MoSi2-type Hf2Cu (I4/mmm) was studied in DFT-r2SCAN, where its volume equals 18.4 Å³ per atom. Measurements on it find a volume of 18.64 Å³/atom (diffraction).